Relaxed structures from a DFT study of W on Al's site in MgAl2O4 (Fd-3m)

They can include metastable forms and reference structures, such as a clean host or a free molecule. Learned potentials proposed many of the starting structures, and made any amorphous part.

A periodic cell (Al23Mg12O48W, charge +2, net moment 1 μB), relaxed in DD-RSH-CAM with forces of up to 0.10 eV/Å left:
84
Lattice="-8.0847 -4.0424 4.0424 -4.0424 4.0424 8.0847 -4.0424 8.0847 -4.0424" pbc="T T T"
Al -4.031 6.138 -1.946
O -5.923 6.18 -1.906
O -9.983 3.956 -0.107
O -4.149 6.186 -0.088
O -5.946 7.965 -0.112
Al -2.021 2.017 0.015
Al -8.064 4.044 -0.019
Al -6.062 6.064 0
O -3.919 1.906 0.119
O -6.177 4.162 0.111
O -7.974 5.941 0.088
Mg -7.056 1.005 1.013
Mg -11.132 5.072 1.003
Mg -7.045 9.133 0.958
O -3.919 0.11 1.904
O -10.212 1.884 1.885
O -2.133 1.907 1.912
O -7.981 4.139 1.889
O -6.201 5.947 1.905
Al -8.092 5.989 1.946
Al -2.024 0.013 2.021
Al -4.04 2.021 2.021
Al -6.056 4.029 2.021
O -8.201 -0.101 2.132
Al -10.047 0.008 2.12
O -5.947 2.135 2.13
O -4.162 3.933 2.137
O -8.195 7.94 2.071
O -12.227 3.946 2.153
O -9.996 6.2 2.157
Mg -5.052 -1.007 3.005
Mg -9.076 3.013 3.039
Mg -4.991 7.018 2.976
O -8.205 -1.897 3.919
O -4.162 2.137 3.923
O -5.951 3.923 3.928
O -8.198 6.115 3.897
O -9.984 -0.101 3.953
Al -8.083 0 4.042
Al -6.059 2.025 4.027
Al -4.04 4.041 4.038
Al -10.164 5.96 4.031
O -9.978 8.003 3.963
W -8.083 8.084 4.042
O -6.181 0.101 4.131
Al -12.144 4.041 4.061
O -10.225 4.129 4.149
O -6.188 8.166 4.121
O -7.96 1.898 4.165
O -12.019 5.95 4.155
O -7.967 10.055 4.188
Mg -11.113 1.007 5.079
Mg -7.041 5.008 5.085
Mg -11.175 9.151 5.108
O -3.932 4.166 5.948
O -10.201 5.954 5.915
Al -6.118 -0.008 5.964
O -7.964 0.101 5.952
O -6.158 1.872 5.955
O -12.006 4.17 5.952
O -7.97 8.23 6.013
Al -8.087 2.02 6.068
Al -10.094 4.028 6.074
Al -12.125 6.064 6.063
O -9.989 2.134 6.184
O -8.19 3.919 6.179
O -14.049 6.173 6.211
O -5.965 6.213 6.172
O -12.244 7.957 6.175
Mg -5.082 3.077 7.042
Mg -9.109 -1.005 7.072
Mg -9.121 7.037 7.126
O -8.197 2.135 7.967
O -9.986 3.934 7.965
O -12.231 6.177 7.971
Al -10.104 2.021 8.084
Al -8.083 4.044 8.089
Al -14.086 6.167 8.095
O -10.222 0.109 8.204
O -12.011 1.907 8.202
O -6.172 4.162 8.199
O -10.219 1.909 9.985
Al -10.114 0.015 10.095
Al -12.12 2.023 10.101

A periodic cell (Al23Mg12O48W, charge +1, net moment 2 μB), relaxed in DD-RSH-CAM with forces of up to 0.15 eV/Å left:
84
Lattice="-8.0847 -4.0424 4.0424 -4.0424 4.0424 8.0847 -4.0424 8.0847 -4.0424" pbc="T T T"
Al -4.018 6.143 -1.964
O -5.929 6.181 -1.915
O -9.964 3.957 -0.116
O -4.158 6.192 -0.089
O -5.958 7.963 -0.112
Al -2.024 2.023 0.003
Al -8.059 4.042 -0.024
Al -6.061 6.064 0
O -3.923 1.907 0.115
O -6.164 4.164 0.111
O -7.965 5.935 0.09
Mg -7.059 1.012 1.01
Mg -11.138 5.046 0.987
Mg -7.052 9.122 0.977
O -3.924 0.111 1.904
O -10.193 1.913 1.931
O -2.138 1.908 1.907
O -7.967 4.128 1.881
O -6.194 5.946 1.915
Al -2.026 0.008 2.02
Al -4.04 2.021 2.021
Al -6.055 4.035 2.022
Al -8.105 5.985 1.964
O -8.183 -0.104 2.143
Al -10.041 0.028 2.084
O -5.942 2.135 2.135
O -4.156 3.931 2.138
O -10.015 6.172 2.11
O -8.201 7.917 2.056
O -12.24 3.957 2.161
Mg -5.051 -1.012 3.019
Mg -5.018 7.048 3.012
Mg -9.07 3.038 3.054
O -8.209 -1.906 3.916
O -9.982 -0.104 3.941
O -4.158 2.136 3.927
O -5.946 3.921 3.932
O -8.253 6.043 3.872
O -10.069 7.917 3.924
Al -8.083 0 4.042
Al -6.056 2.02 4.039
Al -4.039 4.043 4.041
Al -10.16 5.985 4.02
W -8.084 8.082 4.041
O -6.183 0.104 4.143
Al -12.149 4.042 4.066
O -7.956 1.906 4.169
O -10.244 4.128 4.158
O -12.035 5.935 4.16
O -6.098 8.253 4.161
O -7.912 10.125 4.213
Mg -11.115 1.013 5.065
Mg -7.061 5.026 5.063
Mg -11.148 9.122 5.073
O -7.982 0.104 5.942
O -3.93 4.164 5.949
O -10.21 5.946 5.931
Al -6.124 -0.028 6.001
O -6.159 1.872 5.965
O -12.014 4.164 5.96
O -7.964 8.253 6.027
Al -8.085 2.02 6.068
Al -10.103 4.035 6.07
Al -12.125 6.064 6.063
O -9.99 2.135 6.183
O -8.193 3.921 6.178
O -14.04 6.181 6.196
O -5.963 6.213 6.161
O -12.236 7.963 6.166
Mg -9.106 -1.012 7.074
Mg -5.061 3.059 7.064
Mg -9.113 7.048 7.107
O -8.198 2.136 7.967
O -9.987 3.931 7.969
O -12.214 6.192 7.966
Al -10.104 2.021 8.085
Al -8.083 4.043 8.086
Al -14.089 6.143 8.107
O -10.22 0.111 8.2
O -12.01 1.907 8.202
O -6.176 4.164 8.195
O -10.217 1.908 9.986
Al -10.105 0.008 10.099
Al -12.122 2.022 10.101

A periodic cell (Al23Mg12O48W, net moment 3 μB), relaxed in DD-RSH-CAM with forces of up to 0.11 eV/Å left:
84
Lattice="-8.0847 -4.0424 4.0424 -4.0424 4.0424 8.0847 -4.0424 8.0847 -4.0424" pbc="T T T"
Al -4.001 6.121 -1.961
Al -6.066 8.083 -2.018
O -5.931 6.174 -1.913
O -9.954 3.952 -0.127
O -4.163 6.204 -0.074
O -5.969 7.963 -0.109
Al -2.02 2.022 0
Al -8.053 4.043 -0.03
Al -6.061 6.064 0
O -3.924 1.905 0.115
O -6.154 4.164 0.109
O -7.96 5.923 0.074
Mg -7.07 1.014 1.013
Mg -11.145 5.011 0.979
Mg -7.077 9.099 1.001
O -3.928 0.111 1.906
O -2.14 1.904 1.908
O -7.956 4.132 1.871
O -6.192 5.954 1.913
O -10.171 1.958 1.954
Al -4.04 2.021 2.021
Al -6.056 4.044 2.017
Al -8.121 6.005 1.96
O -8.271 7.894 1.973
Al -10.049 0.045 2.076
O -5.941 2.138 2.134
O -4.152 3.932 2.135
O -10.036 6.127 2.089
O -8.171 -0.11 2.16
O -12.252 3.952 2.171
Mg -5.054 -1.014 3.029
Mg -5.041 7.071 3.037
Mg -9.062 3.074 3.063
O -8.206 -1.922 3.919
O -4.157 2.137 3.927
O -5.945 3.928 3.929
O -8.271 6.013 3.854
O -10.152 7.894 3.854
O -9.965 -0.11 3.954
Al -8.083 0 4.042
Al -6.061 2.021 4.042
Al -4.039 4.042 4.041
Al -10.165 6.005 4.003
W -8.081 8.086 4.044
O -6.2 0.111 4.13
Al -12.155 4.042 4.072
O -7.959 1.922 4.166
O -10.254 4.132 4.169
O -12.051 5.923 4.165
O -6.013 8.275 4.23
O -7.895 10.157 4.23
Mg -11.124 9.099 5.048
Mg -11.111 1.014 5.055
Mg -7.07 5.042 5.055
O -7.995 0.111 5.925
O -3.927 4.157 5.947
O -10.212 5.953 5.933
Al -6.117 -0.044 6.008
O -6.169 1.889 5.955
O -12.016 4.164 5.971
Al -8.083 2.021 6.064
Al -10.108 4.044 6.069
Al -12.125 6.063 6.063
Al -14.142 8.083 6.058
O -7.894 8.275 6.112
O -9.991 2.138 6.184
O -8.196 3.928 6.18
O -14.038 6.174 6.194
O -5.953 6.196 6.171
O -12.234 7.963 6.156
Mg -9.096 -1.014 7.071
Mg -5.053 3.043 7.072
Mg -9.088 7.071 7.083
O -8.198 2.137 7.968
O -9.989 3.932 7.973
O -12.199 6.204 7.962
Al -10.104 2.021 8.084
Al -8.084 4.042 8.086
Al -14.086 6.121 8.123
O -10.218 0.111 8.196
O -12.01 1.905 8.201
O -6.178 4.157 8.198
O -10.217 1.904 9.985
Al -12.125 2.022 10.105

A periodic cell (Al23Mg12O48W, charge -1, net moment 2 μB), relaxed in DD-RSH-CAM:
84
Lattice="-8.0847 -4.0424 4.0424 -4.0424 4.0424 8.0847 -4.0424 8.0847 -4.0424" pbc="T T T"
Al -3.979 6.134 -1.951
Al -6.07 8.079 -2.009
O -5.938 6.184 -1.907
O -9.931 3.966 -0.142
O -4.173 6.219 -0.056
O -5.988 7.968 -0.097
Al -2.014 2.017 -0.003
Al -8.036 4.04 -0.049
Al -6.062 6.063 -0.001
O -3.922 1.905 0.108
O -6.136 4.158 0.093
O -7.952 5.908 0.055
Mg -7.079 1.019 1.012
Mg -11.162 4.972 0.963
Mg -7.102 9.085 1.042
O -7.942 4.115 1.842
O -3.934 0.115 1.905
O -2.143 1.904 1.908
O -6.186 5.941 1.904
Al -8.145 5.991 1.949
O -8.295 7.836 1.923
O -10.132 1.987 1.989
Al -4.04 2.022 2.021
Al -6.054 4.047 2.007
Al -10.053 0.062 2.073
O -5.938 2.14 2.134
O -4.147 3.929 2.136
O -10.077 6.103 2.05
O -8.161 -0.115 2.169
O -12.266 3.967 2.196
Mg -5.053 -1.017 3.038
Mg -9.044 3.115 3.08
Mg -5.082 7.082 3.059
O -8.332 5.925 3.787
O -10.196 7.842 3.831
O -8.203 -1.93 3.922
O -4.159 2.138 3.934
O -5.95 3.939 3.927
O -9.955 -0.115 3.965
Al -8.081 0.001 4.044
Al -6.065 2.027 4.047
Al -4.046 4.043 4.047
Al -10.172 5.993 3.981
W -8.08 8.074 4.046
O -6.207 0.118 4.122
Al -12.173 4.043 4.089
O -7.959 1.932 4.166
O -10.282 4.117 4.183
O -12.068 5.911 4.173
O -5.964 8.328 4.257
O -7.839 10.227 4.291
Mg -11.113 1.018 5.045
Mg -7.096 5.108 5.03
Mg -11.086 9.086 5.026
O -8.002 0.117 5.919
O -6.178 1.894 5.947
O -10.22 5.941 5.939
Al -6.109 -0.061 6.014
O -3.925 4.148 5.952
O -12.03 4.16 5.988
Al -8.078 2.027 6.06
Al -10.117 4.047 6.071
Al -12.126 6.063 6.063
O -12.223 7.967 6.137
Al -14.135 8.079 6.055
O -9.991 2.139 6.187
O -8.197 3.938 6.175
O -14.032 6.184 6.187
O -5.94 6.19 6.185
O -7.866 8.335 6.168
Mg -9.062 7.084 7.039
Mg -9.087 -1.017 7.071
Mg -5.027 2.986 7.097
O -8.191 2.138 7.966
O -9.989 3.929 7.978
O -12.183 6.216 7.951
Al -10.104 2.022 8.084
Al -8.078 4.044 8.079
Al -14.08 6.133 8.145
O -10.219 0.114 8.191
O -12.016 1.905 8.203
O -6.172 4.148 8.2
O -10.216 1.904 9.982
Al -12.128 2.017 10.111

A periodic cell (Al23Mg12O48W, charge -2, net moment 1 μB), relaxed in DD-RSH-CAM with forces of up to 0.14 eV/Å left:
84
Lattice="-8.0847 -4.0424 4.0424 -4.0424 4.0424 8.0847 -4.0424 8.0847 -4.0424" pbc="T T T"
Al -3.96 6.149 -1.958
O -5.941 6.188 -1.923
O -3.728 4.358 -1.843
O -9.942 3.971 -0.156
Al -8.022 4.032 -0.078
O -4.195 6.23 -0.062
O -6.013 7.968 -0.11
Al -1.992 2.039 0.013
O -6.12 4.136 0.022
O -7.953 5.906 0.031
Al -6.059 6.04 -0.029
O -3.909 1.922 0.105
Mg -7.092 1.044 1
Mg -11.155 4.966 0.972
Mg -7.113 9.072 1.062
O -7.915 4.087 1.78
O -6.179 5.902 1.844
O -3.936 0.129 1.903
O -2.142 1.916 1.914
Al -8.135 5.978 1.937
Al -2.033 -0.001 2.033
Al -4.038 2.036 2.016
O -10.11 2.093 2.015
Al -6.046 4.039 1.968
O -10.104 6.12 2.018
O -8.279 7.824 1.978
Al -10.126 8.014 2.002
Al -9.999 0.12 2.127
O -5.927 2.145 2.135
O -4.143 3.936 2.133
O -8.117 -0.084 2.215
O -12.283 3.972 2.185
Mg -5.056 -1.002 3.038
Mg -9.003 3.22 3.124
Mg -5.226 7.067 3.124
O -8.427 5.72 3.7
O -10.157 7.821 3.846
O -4.153 2.152 3.943
O -5.946 3.956 3.929
O -8.169 -1.912 3.957
O -9.911 -0.084 4.01
Al -4.055 4.066 4.049
Al -10.189 5.978 3.998
Al -8.047 0.017 4.079
O -6.178 0.142 4.149
Al -6.053 2.052 4.064
Al -12.206 4.032 4.105
W -7.988 7.893 4.148
O -7.937 1.958 4.19
O -10.347 4.087 4.213
O -12.096 5.904 4.174
O -7.85 10.16 4.278
Mg -11.127 1.043 5.033
Mg -7.107 5.244 5.023
Mg -11.065 9.071 5.016
O -7.978 0.141 5.948
O -6.146 1.901 5.982
O -12.106 4.134 6.008
O -3.917 4.161 5.962
O -10.286 5.899 5.951
Al -8.064 2.051 6.075
Al -10.16 4.037 6.083
Al -12.157 6.038 6.069
O -12.237 7.967 6.115
Al -14.137 8.083 6.053
O -9.992 2.144 6.2
O -8.198 3.955 6.182
O -14.051 6.186 6.187
O -5.879 6.205 6.247
Mg -9.003 7.067 6.897
Mg -9.088 -1.002 7.072
Mg -5.013 3.016 7.114
O -12.19 6.229 7.933
O -8.184 2.151 7.974
O -9.994 3.935 7.985
Al -10.111 2.035 8.09
Al -8.078 4.066 8.072
O -10.224 0.129 8.192
O -12.022 1.921 8.219
O -6.166 4.162 8.211
Al -14.086 6.147 8.168
O -13.975 4.354 8.397
O -10.213 1.915 9.985
Al -12.114 2.038 10.135

A periodic cell (Al23Mg12O48W, charge -3), relaxed in DD-RSH-CAM with forces of up to 0.13 eV/Å left:
84
Lattice="-8.0847 -4.0424 4.0424 -4.0424 4.0424 8.0847 -4.0424 8.0847 -4.0424" pbc="T T T"
Al -3.935 6.166 -1.956
Al -6.077 8.08 -2.002
O -5.939 6.199 -1.92
O -3.67 4.416 -1.766
O -9.935 3.978 -0.17
Al -8.006 4.034 -0.091
O -4.199 6.25 -0.052
O -6.026 7.972 -0.108
Al -1.977 2.022 0.03
O -6.103 4.135 0.002
O -7.949 5.907 0.016
Al -6.054 6.035 -0.039
O -3.904 1.918 0.104
Mg -7.11 1.04 0.999
Mg -11.142 4.946 0.979
Mg -7.118 9.065 1.076
O -7.9 4.089 1.757
O -6.175 5.894 1.821
O -3.941 0.13 1.901
O -2.139 1.914 1.923
Al -8.13 5.994 1.928
Al -4.04 2.037 2.006
O -10.109 2.184 2.009
Al -6.042 4.041 1.953
O -10.099 6.117 1.984
O -8.306 7.831 1.955
Al -10.128 8.007 1.989
Al -10.012 0.044 2.112
O -5.929 2.144 2.124
O -4.136 3.934 2.123
O -8.107 -0.103 2.223
O -12.292 3.984 2.194
Mg -5.056 -1.001 3.041
Mg -8.995 3.277 3.13
Mg -5.302 7.069 3.155
O -8.46 5.679 3.663
O -10.215 7.809 3.794
O -4.153 2.153 3.938
O -5.948 3.962 3.919
O -8.145 -1.922 3.975
O -9.893 -0.107 4.019
Al -4.064 4.069 4.045
Al -10.187 5.993 4.033
Al -8.046 0.019 4.075
O -6.183 0.157 4.133
Al -6.058 2.068 4.058
Al -12.218 4.037 4.123
O -7.942 1.975 4.181
O -10.365 4.087 4.234
O -12.109 5.899 4.183
W -7.986 7.846 4.195
O -7.858 10.152 4.275
Mg -11.128 1.034 5.001
Mg -7.124 5.336 5.03
Mg -11.023 9.048 5.018
O -7.989 0.154 5.931
O -6.153 1.913 5.969
O -12.134 4.122 6.028
O -3.902 4.144 5.962
O -10.327 5.87 5.979
Al -14.129 8.073 6.048
Al -8.064 2.061 6.07
Al -10.178 4.027 6.094
Al -12.174 6.023 6.081
O -12.234 7.963 6.105
O -10.001 2.134 6.199
O -8.207 3.953 6.184
O -14.054 6.187 6.189
O -5.827 6.155 6.293
Mg -8.974 7.075 6.799
Mg -9.071 -0.998 7.072
Mg -5.015 3.008 7.113
O -12.189 6.24 7.936
O -8.181 2.143 7.977
O -10.001 3.922 7.997
Al -10.111 2.028 8.088
Al -8.078 4.067 8.064
O -10.224 0.125 8.186
O -12.022 1.916 8.222
O -6.162 4.148 8.223
Al -14.088 6.16 8.197
O -13.928 4.396 8.438
O -10.203 1.908 9.985
Al -12.094 2.018 10.148
